{"compound": "CrGaB2O6", "space_group": "R-3", "system": "+0.75% uniaxial strain along [0001]", "method": "PBEsol", "unit-cell edge length a [Å]": 4.575, "cell parameter along the c axis [Å]": 14.28, "theoretical density [g/cc]": 4.608, "mean nearest-neighbour (NN) spacing [Å]": 1.505, "shortest Cr–X distance (X in the first shell) [Å]": 1.991, "distance from Cr to its farthest first-shell neighbor [Å]": 1.991}
{"compound": "TaNb3Pt4Si4", "space_group": "Pm", "method": "r2SCAN", "unit-cell edge length a [Å]": 6.458, "unit cell dimension b [Å]": 3.816, "cell parameter along the c axis [Å]": 7.387, "theoretical density [g/cc]": 12.34, "mean nearest-neighbour (NN) spacing [Å]": 2.482, "angle β between the conventional lattice vectors a and c [degrees]": 90.03}
{"compound": "orthorhombic FeBi2O6", "space_group": "Pnnm, No. 58", "system": "under 20 GPa pressure", "method": "r2SCAN", "unit-cell edge length a [Å]": 5.362, "unit cell dimension b [Å]": 4.416, "cell parameter along the c axis [Å]": 8.824, "theoretical density [g/cc]": 9.057, "mean nearest-neighbour (NN) spacing [Å]": 1.908, "shortest Bi–X distance (X in the first shell) [Å]": 2.096}
{"compound": "triclinic TlC4O2F2", "space_group": "P-1, No. 2", "method": "PBEsol", "unit-cell edge length a [Å]": 3.723, "unit cell dimension b [Å]": 6.854, "cell parameter along the c axis [Å]": 10.10, "theoretical density [g/cc]": 4.353, "mean nearest-neighbour (NN) spacing [Å]": 1.483, "measured": "a = 3.718, b = 6.76, c = 10.202 Å (293 K, X-ray diffraction, on the paper's own axes)"}
{"compound": "rhombohedral FeCo4Ga3", "space_group": "R-3m, No. 166", "method": "PBEsol", "unit-cell edge length a [Å]": 3.993, "cell parameter along the c axis [Å]": 19.67, "theoretical density [g/cc]": 9.187, "mean nearest-neighbour (NN) spacing [Å]": 2.425, "shortest Fe–X distance (X in the first shell) [Å]": 2.443, "distance from Fe to its farthest first-shell neighbor [Å]": 2.453}
{"compound": "orthorhombic Al3N2As", "space_group": "Cmc21, No. 36", "method": "HSE06", "unit-cell edge length a [Å]": 10.28, "unit cell dimension b [Å]": 5.805, "cell parameter along the c axis [Å]": 5.373, "theoretical density [g/cc]": 3.808, "mean nearest-neighbour (NN) spacing [Å]": 1.996, "shortest N–X distance (X in the first shell) [Å]": 1.903}
{"compound": "Cu2CdGeS4", "space_group": "Fmm2", "method": "HSE06", "unit-cell edge length a [Å]": 7.806, "unit cell dimension b [Å]": 7.807, "cell parameter along the c axis [Å]": 10.55, "theoretical density [g/cc]": 4.551, "mean nearest-neighbour (NN) spacing [Å]": 2.298, "measured": "Cu2CdGeS4 (wurtz-stannite, Pmn21): density = 4.595 g/cm³ (300 K, X-ray)"}
{"compound": "orthorhombic Ta2SnSe4", "space_group": "Imm2, No. 44", "system": "+2.4% (100) biaxial strain", "method": "r2SCAN", "unit-cell edge length a [Å]": 3.432, "unit cell dimension b [Å]": 16.39, "cell parameter along the c axis [Å]": 6.214, "theoretical density [g/cc]": 7.569, "mean nearest-neighbour (NN) spacing [Å]": 2.639, "shortest Sn–X distance (X in the first shell) [Å]": 2.880}
{"compound": "trigonal YGeTaO6", "space_group": "P312, No. 149", "system": "-1% (0001) biaxial strain", "method": "r2SCAN", "unit-cell edge length a [Å]": 5.053, "cell parameter along the c axis [Å]": 4.917, "theoretical density [g/cc]": 6.698, "mean nearest-neighbour (NN) spacing [Å]": 1.951, "shortest O–X distance (X in the first shell) [Å]": 1.897, "distance from O to its farthest first-shell neighbor [Å]": 1.983}
{"compound": "tetragonal Ti3Co2Cu2", "space_group": "I4/mmm, No. 139", "method": "PBEsol", "unit-cell edge length a [Å]": 2.980, "cell parameter along the c axis [Å]": 20.29, "theoretical density [g/cc]": 7.164, "mean nearest-neighbour (NN) spacing [Å]": 2.525, "shortest Co–X distance (X in the first shell) [Å]": 2.499, "distance from Co to its farthest first-shell neighbor [Å]": 2.980}
{"compound": "orthorhombic YLuAu6", "space_group": "Pmm2, No. 25", "system": "+0.75% [001] uniaxial strain", "method": "r2SCAN", "unit-cell edge length a [Å]": 4.974, "unit cell dimension b [Å]": 6.108, "cell parameter along the c axis [Å]": 5.124, "theoretical density [g/cc]": 15.42, "mean nearest-neighbour (NN) spacing [Å]": 2.945, "shortest Y–X distance (X in the first shell) [Å]": 2.991}
{"compound": "hexagonal BaSb", "space_group": "P-62m, No. 189", "method": "r2SCAN", "unit-cell edge length a [Å]": 9.323, "cell parameter along the c axis [Å]": 6.972, "theoretical density [g/cc]": 4.919, "mean nearest-neighbour (NN) spacing [Å]": 3.234, "shortest Ba–X distance (X any atom) [Å]": 3.525}
{"compound": "K3SiF7", "space_group": "P4/mbm", "method": "r2SCAN", "unit-cell edge length a [Å]": 7.610, "cell parameter along the c axis [Å]": 5.521, "theoretical density [g/cc]": 2.892, "mean nearest-neighbour (NN) spacing [Å]": 2.059, "measured": "a = 7.74, c = 5.564 Å (K3SiF7 type)"}
{"compound": "trigonal AgScSe2", "space_group": "P3m1, No. 156", "method": "PBEsol", "unit-cell edge length a [Å]": 3.927, "cell parameter along the c axis [Å]": 6.872, "theoretical density [g/cc]": 5.622, "mean nearest-neighbour (NN) spacing [Å]": 2.592, "measured": "AgScSe2 (orthorhombic, AgErSe2 type, P212121): density = 5.33 g/cm³ (X-ray density)"}
{"compound": "rhombohedral ordered Cd0.8Hg0.2Se0.4Te0.6", "space_group": "R3m, No. 160", "system": "under 4 GPa pressure", "method": "HSE06", "unit-cell edge length a [Å]": 4.412, "cell parameter along the c axis [Å]": 53.99, "theoretical density [g/cc]": 6.517, "mean nearest-neighbour (NN) spacing [Å]": 2.670, "shortest Se–X distance (X in the first shell) [Å]": 2.602, "distance from Se to its farthest first-shell neighbor [Å]": 2.647}
{"compound": "hexagonal HfNi6Ge6", "space_group": "P6/mmm, No. 191", "system": "+0.75% (0001) biaxial strain", "method": "r2SCAN", "unit-cell edge length a [Å]": 5.106, "cell parameter along the c axis [Å]": 7.691, "theoretical density [g/cc]": 9.240, "mean nearest-neighbour (NN) spacing [Å]": 2.442, "shortest Ni–X distance (X in the first shell) [Å]": 2.419, "distance from Ni to its farthest first-shell neighbor [Å]": 2.646}
{"compound": "tetragonal Mg2Mo4NiRh5", "space_group": "I4/mmm, No. 139", "system": "-2% (001) biaxial strain", "method": "r2SCAN", "unit-cell edge length a [Å]": 3.857, "cell parameter along the c axis [Å]": 22.77, "theoretical density [g/cc]": 9.858, "mean nearest-neighbour (NN) spacing [Å]": 2.681, "shortest Ni–X distance (X in the first shell) [Å]": 2.714, "distance from Ni to its farthest first-shell neighbor [Å]": 2.727}
{"compound": "orthorhombic Fe7Ni", "space_group": "Pmmm, No. 47", "system": "-2.25% (001) biaxial strain", "method": "r2SCAN", "unit-cell edge length a [Å]": 2.787, "unit cell dimension b [Å]": 3.955, "cell parameter along the c axis [Å]": 8.213, "theoretical density [g/cc]": 8.249, "mean nearest-neighbour (NN) spacing [Å]": 2.419, "shortest Ni–X distance (X in the first shell) [Å]": 2.419}
{"compound": "WC-type VC", "method": "r2SCAN", "unit-cell edge length a [Å]": 2.835, "cell parameter along the c axis [Å]": 2.661, "theoretical density [g/cc]": 5.644, "mean nearest-neighbour (NN) spacing [Å]": 2.109, "measured": "VC (Fm-3m): density = 5.8 g/cm³"}
{"compound": "orthorhombic NiAg3Cu4", "space_group": "Pmm2, No. 25", "method": "PBEsol", "unit-cell edge length a [Å]": 3.728, "unit cell dimension b [Å]": 3.779, "cell parameter along the c axis [Å]": 7.518, "theoretical density [g/cc]": 9.979, "mean nearest-neighbour (NN) spacing [Å]": 2.595}
{"compound": "tetragonal WRuCu", "space_group": "I4mm, No. 107", "system": "-1% (110) biaxial strain", "method": "r2SCAN", "unit-cell edge length a [Å]": 3.130, "cell parameter along the c axis [Å]": 8.314, "theoretical density [g/cc]": 14.21, "mean nearest-neighbour (NN) spacing [Å]": 2.593, "shortest W–X distance (X in the first shell) [Å]": 2.594, "distance from W to its farthest first-shell neighbor [Å]": 3.130}
{"compound": "Ti3CoPd2Ge3", "space_group": "Amm2", "system": "+1% biaxial strain in the (001) plane", "method": "r2SCAN", "unit-cell edge length a [Å]": 3.766, "unit cell dimension b [Å]": 11.48, "cell parameter along the c axis [Å]": 6.259, "theoretical density [g/cc]": 7.774, "mean nearest-neighbour (NN) spacing [Å]": 2.481, "shortest Ti–X distance (X in the first shell) [Å]": 2.653}
{"compound": "Ga4Si2TeSe", "space_group": "I-4", "system": "at 2 GPa", "method": "HSE06", "unit-cell edge length a [Å]": 5.745, "cell parameter along the c axis [Å]": 11.55, "theoretical density [g/cc]": 4.718, "mean nearest-neighbour (NN) spacing [Å]": 2.434, "shortest Si–X distance (X in the first shell) [Å]": 2.368, "distance from Si to its farthest first-shell neighbor [Å]": 2.388}
{"compound": "orthorhombic Zr2Te", "space_group": "Cmcm, No. 63", "system": "-3% (010) biaxial strain", "method": "r2SCAN", "unit-cell edge length a [Å]": 3.624, "unit cell dimension b [Å]": 14.96, "cell parameter along the c axis [Å]": 4.780, "theoretical density [g/cc]": 7.947, "mean nearest-neighbour (NN) spacing [Å]": 3.015, "shortest Zr–X distance (X in the first shell) [Å]": 3.005}
{"compound": "orthorhombic ordered Ti1.5Hf1.5V", "space_group": "Immm, No. 71", "method": "r2SCAN", "unit-cell edge length a [Å]": 3.343, "unit cell dimension b [Å]": 4.605, "cell parameter along the c axis [Å]": 18.68, "theoretical density [g/cc]": 9.017, "mean nearest-neighbour (NN) spacing [Å]": 2.705, "shortest Ti–X distance (X in the first shell) [Å]": 2.610}
{"compound": "orthorhombic ordered In0.5Ga0.5P0.5As0.5", "space_group": "Pmm2, No. 25", "method": "HSE06", "unit-cell edge length a [Å]": 4.074, "unit cell dimension b [Å]": 4.082, "cell parameter along the c axis [Å]": 17.45, "theoretical density [g/cc]": 4.985, "mean nearest-neighbour (NN) spacing [Å]": 2.468, "shortest In–X distance (X in the first shell) [Å]": 2.541}
{"compound": "trigonal CoNiAl", "space_group": "P3m1, No. 156", "method": "PBEsol", "unit-cell edge length a [Å]": 2.605, "cell parameter along the c axis [Å]": 12.03, "theoretical density [g/cc]": 6.796, "mean nearest-neighbour (NN) spacing [Å]": 2.429}
{"compound": "trigonal Sc3Ni2Cu", "space_group": "P-3m1, No. 164", "system": "-0.8% (0001) biaxial strain", "method": "r2SCAN", "unit-cell edge length a [Å]": 4.454, "cell parameter along the c axis [Å]": 11.09, "theoretical density [g/cc]": 5.505, "mean nearest-neighbour (NN) spacing [Å]": 2.724, "shortest Cu–X distance (X in the first shell) [Å]": 2.729, "distance from Cu to its farthest first-shell neighbor [Å]": 2.810}
{"compound": "tetragonal Ni9Al2Si", "space_group": "P4/mmm, No. 123", "method": "r2SCAN", "unit-cell edge length a [Å]": 3.504, "cell parameter along the c axis [Å]": 10.51, "theoretical density [g/cc]": 7.854, "mean nearest-neighbour (NN) spacing [Å]": 2.455, "shortest Al–X distance (X in the first shell) [Å]": 2.478, "distance from Al to its farthest first-shell neighbor [Å]": 2.513}
{"compound": "trigonal Pd2AuCuSn4", "space_group": "P-3m1, No. 164", "method": "r2SCAN", "unit-cell edge length a [Å]": 4.139, "cell parameter along the c axis [Å]": 10.95, "theoretical density [g/cc]": 9.689, "mean nearest-neighbour (NN) spacing [Å]": 2.700}
{"compound": "tetragonal Cs2RuCl5Br", "space_group": "I4mm, No. 107", "method": "r2SCAN", "unit-cell edge length a [Å]": 7.363, "cell parameter along the c axis [Å]": 10.28, "theoretical density [g/cc]": 3.721, "mean nearest-neighbour (NN) spacing [Å]": 2.654, "shortest Cl–X distance (X in the first shell) [Å]": 2.339, "distance from Cl to its farthest first-shell neighbor [Å]": 2.360}
{"compound": "rhombohedral Ca2TiRh3", "space_group": "R-3m, No. 166", "method": "r2SCAN", "unit-cell edge length a [Å]": 5.699, "cell parameter along the c axis [Å]": 11.68, "theoretical density [g/cc]": 6.621, "mean nearest-neighbour (NN) spacing [Å]": 2.674, "shortest Rh–X distance (X in the first shell) [Å]": 2.549, "distance from Rh to its farthest first-shell neighbor [Å]": 3.210}